Computed values

| compound | space group | case | functional | remark | ionization potential (IP) [eV] | observed |
|---|---|---|---|---|---|---|
| rhombohedral WS2 | - | two-dimensional structure, layer count 1 | r2SCAN+rVV10 | - | 5.91 | WS2 (R3m): ionisation energy 5.74 eV (film, 1 layer) |
| Hf3SSe3Te2 | Cm | sheet, 1 layer | r2SCAN+D3(BJ) | - | 5.09 | - |
| (11-20) ordered Sn0.5Ge0.5S0.5Te0.5 surface | No. 160 | d_slab = 6.2 Å | PBE | - | 4.42 | - |
| ε-GaTe | P-6m2 | sheet, 2 layers | HSE06@PBE | doubtful | 5.11 | GaTe (C2/m): ionisation energy 4.95 eV |
| α-PbO | P4/nmm | sheet, 2 layers | HSE06@PBE | - | 5.02 | - |
| wulfenite (PbMoO4) | I41/a | (001) surface, 6.2 Å film | PBE | - | 7.21 | - |
| (0001) β-Si3N4 surface | - | d_slab = 4.4 Å | PBE+D3(BJ) | - | 5.84 | - |
| In2Ga4Se3S3 | Cm | sheet, 1 layer | LDA | doubtful | 6.22 | - |
| CsCl-type CsBr | Pm-3m | (110) surface, 6.0 Å film | PBEsol | - | 5.30 | CsBr (Pm-3m): ionisation energy 7.29 eV (photoelectric threshold) |
| ordered W0.5Mo0.5Se0.5Te1.5 | No. 6 | two-dimensional structure, layer count 1 | PBE0@PBE | doubtful | 5.49 | - |
| In2PSb | P3m1 | (11-20) surface, 8.9 Å film | PBE+D3 | - | 4.91 | - |
| (001) wolframite-type NiWO4 surface | - | d_slab = 7.4 Å | revPBE | - | 6.93 | - |
| (110) anatase-type ZrO2 surface | No. 141 | d_slab = 5.7 Å | PBE | - | 6.70 | - |
| CdO | - | (110)-oriented film, ≈9-Å-thick layer | WC | - | 5.76 | - |
| (110) zinc-blende SnC surface | No. 216 | slab thickness 9.0 Å, H-passivated | LDA | - | 4.65 | - |
| MgZnSSe | P3m1 | (11-20) surface, 10.1 Å film | HSE06@PBE | - | 6.68 | - |
| (110) ordered Ge0.25Si0.75 surface | No. 63 | slab thickness 6.3 Å, H-passivated | r2SCAN | - | 4.98 | - |
| (110) LiI surface | No. 225 | d_slab = 8.5 Å | PBEsol+D3(BJ) | - | 5.72 | LiI (Fm-3m): ionisation energy 7.3 eV (photoemission threshold) |
| B4N3P | P3m1 | (11-20) surface, 6.7 Å film | LDA | - | 4.83 | - |
| (100) Li2ScInO4 surface | No. 119 | d_slab = 6.4 Å | HSE06 | - | 6.04 | - |
| AlBSb2 | R3m | (11-20) surface, 4.0 Å film | PBEsol | - | 5.18 | - |
| (110) zinc-blende ZnTe surface | - | d_slab = 15.0 Å | PBEsol | - | 5.13 | ionisation energy 5.75 eV ((110) face) |
| (110) B3 ZnO surface | - | d_slab = 11.3 Å | r2SCAN | - | 6.10 | ZnO (P63mc): ionisation energy 7.82 eV (photoemission threshold) |
| (11-20) PbSn2Se3 surface | No. 164 | d_slab = 8.5 Å | PBEsol | - | 4.50 | - |
| (11-20) ordered Cd0.5Zn0.5Se surface | No. 156 | d_slab = 8.1 Å | LDA | - | 5.98 | - |
| (010) Be3ZnSTeSe2 surface | No. 8 | d_slab = 7.6 Å | HSE06@PBE | - | 6.56 | - |
| (11-20) wurtzite CdSe surface | No. 186 | d_slab = 8.6 Å | PBEsol+D3(BJ) | - | 5.88 | CdSe (P63mc): ionisation energy 6.62 eV (photoemission) |
| 1T-SnSe2 | P-3m1 | sheet, 1 layer | LDA | - | 6.10 | - |
| In4P3As | Cm | (010) surface, 8.4 Å film | HSE06@PBE | - | 5.67 | - |
| (001) GdFeO3-type BaZrS3 surface | - | d_slab = 10.4 Å | HSE06@PBE | - | 6.41 | - |
| (11-20) InGaSbBi surface | No. 160 | d_slab = 4.5 Å | PBEsol | - | 4.65 | - |
| Al2NP | P3m1 | (11-20) surface, 3.5 Å film | PBE | doubtful | 5.86 | - |